DFT results

MgZnW2O8 in P2 by B3LYP → calculated widest gap near the Fermi level 4.664 eV, calculated gap between filled and empty levels 4.664 eV
SrTiO3 in R3m by BLYP → calculated widest gap near the Fermi level 2.193 eV, calculated gap between filled and empty levels 2.193 eV [experiment: SrTiO3 (perovskite): band gap = 3.2 eV (n-type anode, band-gap light photon energy)]
Cd3SSeTe in P3m1 by HSEsol → calculated widest gap near the Fermi level 0.601 eV, calculated gap between filled and empty levels 0.601 eV
Mg2TiGeO6 in R3, Ti-site Ga, 1 out of 4 by GGA-PBE → calculated widest gap near the Fermi level 3.299 eV, calculated gap between filled and empty levels 0.000 eV
wurtzite CdTe in P6_3mc, Cd-site Mn, biaxial ε∥ = +1.6% on (0001), 5.56% Mn by GGA-PBEsol → calculated widest gap near the Fermi level 0.583 eV, calculated gap between filled and empty levels 0.583 eV [experiment: CdTe (P63mc): band gap = 1.47 eV (film, UV-Vis absorption)]
Ba2SrHf3O9 in Cmmm, N substituting for O (site 4 of 4), 1 in 18 by HSEsol (remark: doubtful) → calculated widest gap near the Fermi level 2.263 eV
SbSI in Pnma, neutral antisite I on the S sublattice, cell size N_atoms = 24 by r2SCAN+rVV10 → calculated widest gap near the Fermi level 1.531 eV, calculated gap between filled and empty levels 0.000 eV [experiment: undoped SbSI (Pnma): band gap = 1.9 eV (powder, room-temperature diffuse reflectance)]
GaAl2N3 in P6_3mc, N-site O (next to 1 Al and 3 Ga), 4.17% O substitution by GGA-PBE → calculated widest gap near the Fermi level 2.339 eV, calculated gap between filled and empty levels 0.000 eV [experiment: GaAl2N3 (alloy, P63mc): band gap = 4.87 eV (film, optical transmittance and reflectance)]
Ga2SeS in P-6m2 by PBE0 → calculated widest gap near the Fermi level 2.626 eV, calculated gap between filled and empty levels 2.626 eV
α-BiNbO4, O-site Cl (2-fold site), 1 out of 32 by HSE → calculated widest gap near the Fermi level 3.272 eV, calculated gap between filled and empty levels 0.799 eV, net spin moment of the cell 1 μB, largest spin moment on one atom 0.218 μB [experiment: undoped BiNbO4 (Pnna): band gap = 3.08 eV (powder, diffuse reflectance)]
InGaO3 in R32, neutral interstitial Ga, cell size N_atoms = 40 by GGA-PBEsol → calculated widest gap near the Fermi level 0.867 eV, calculated gap between filled and empty levels 0.000 eV [experiment: undoped InGaO3 (β-Ga2O3 type, C2/m): band gap = 3.3 eV (approximate)]
CaH4CdO4, neutral H vacancy (site 2 of 2) in a sheet, cell size N_atoms = 20 by PBE+D3(BJ) → calculated widest gap near the Fermi level 2.346 eV, calculated gap between filled and empty levels 0.501 eV
LaCuOSe in P4/nmm, neutral antisite Cu on the Se sublattice, cell size N_atoms = 32 by GGA-PBE → calculated widest gap near the Fermi level 0.784 eV, calculated gap between filled and empty levels 0.000 eV [experiment: undoped LaCuOSe (P4/nmm): band gap = 2.8 eV (direct)]
AlPS2Se2 in P-4, neutral P interstitial, 24-atom cell by PBEsol+D3 → calculated widest gap near the Fermi level 1.022 eV, calculated gap between filled and empty levels 0.000 eV
scheelite SrWO4 in I41/a, Mo substituting for W, 1 in 4 by HSEsol → calculated widest gap near the Fermi level 5.446 eV, calculated gap between filled and empty levels 5.446 eV
Ta2O5 in Pbam by r²SCAN → calculated widest gap near the Fermi level 3.471 eV, calculated gap between filled and empty levels 3.471 eV [experiment: Ta2O5 (phase not stated): band gap = 4.0 eV (approximate)]
Ruddlesden–Popper Ba3Zr2O7 by DFT-LDA → calculated widest gap near the Fermi level 3.074 eV, calculated gap between filled and empty levels 3.074 eV
HgZnTe2 in R3m, neutral Zn vacancy, under +2.4% of biaxial strain in the (0001) plane ({111} on the underlying cubic axes), 28-atom cell by GGA-PBE → calculated widest gap near the Fermi level 0.229 eV, calculated gap between filled and empty levels 0.000 eV
alpha-quartz GeO2 in P3221, In substituting for Ge, 16.7% In by GGA-PBE → calculated widest gap near the Fermi level 2.574 eV, calculated gap between filled and empty levels 0.000 eV [experiment: undoped GeO2 (hexagonal, quartz type, P3121): band gap = 6.6 eV]
HfSTe, neutral antisite S on the Te sublattice in a sheet, with +2% equibiaxial in-plane strain applied to a 36-atom cell by GGA-PBE → calculated widest gap near the Fermi level 0.313 eV, calculated gap between filled and empty levels 0.313 eV
Ge3Si3N8 in Pm by HSEsol → calculated widest gap near the Fermi level 4.824 eV, calculated gap between filled and empty levels 4.824 eV
Na2PdC2 in P-3m1, under -1.2% of biaxial strain in the (0001) plane (on the ordered crystal's own axes) by AM05 → calculated widest gap near the Fermi level 0.904 eV, calculated gap between filled and empty levels 0.904 eV [experiment: unstrained Na2PdC2 (P-3m1): smallest direct gap = 2.09 eV (powder, diffuse reflectance)]
BiSbTe3, neutral antisite Te on the Bi sublattice in a sheet, cell size N_atoms = 35 by HSE → calculated widest gap near the Fermi level 0.780 eV, calculated gap between filled and empty levels 0.000 eV, net spin moment of the cell 1 μB, largest spin moment on one atom 0.080 μB
Na3BiO4 in Cmmm, N substituting for O (6-fold site), under -0.8% of biaxial strain in the (001) plane (on the ordered crystal's own axes), 25% N by HSE06@PBE → calculated widest gap near the Fermi level 1.538 eV, calculated gap between filled and empty levels 1.329 eV, net spin moment of the cell 1 μB, largest spin moment on one atom 0.276 μB [experiment: undoped Na3BiO4 (monoclinic, P2/c): band gap = 2.61 eV (powder)]